Simulation summary

* InSnI2Br [Cm]: r²SCAN+SOC cell volume per atom 40.7 Å^3/atom
* CaAl2Te4 [I422, #97]: GGA-PBEsol cell volume per atom 30.2 Å^3/atom
* SiSSe [Cmmm, #65]: r²SCAN+D3(BJ) relative total energy (C2/m phase taken as zero) 1.42 meV per atom
* Ca2SnO4 (calcium orthostannate) [Pbam, #55]: PET-OMat-S+D3(BJ) (machine-learned potential) cell volume per atom 13.2 Å^3/atom; vs lab value: volume = 13.02 Å³/atom (diffraction)
* Hf2IrAl3 [R-3m]: LDA DOS within ~0.2 eV of E_F 0.621 states/eV per atom
* Sc6BiAs2Se3 [C2/m, #12]: HISS+SOC cell volume per atom 21.2 Å^3/atom
* ZnZrTa [Cmme, #67], keeping the MgZrTa lattice: GGA-PBEsol mean NN distance 2.899 Å, Zn-site bond length averaged over the 14 nearest neighbours 3.174 Å
* rhombohedral bismuth ferrite [R3c, #161], under biaxial strain of -3% in the (0001) plane: GGA-PBEsol cell volume per atom 11.7 Å^3/atom; vs lab value: unstrained BiFeO3 (R3c): volume = 12.46 Å³/atom (298 K, diffraction)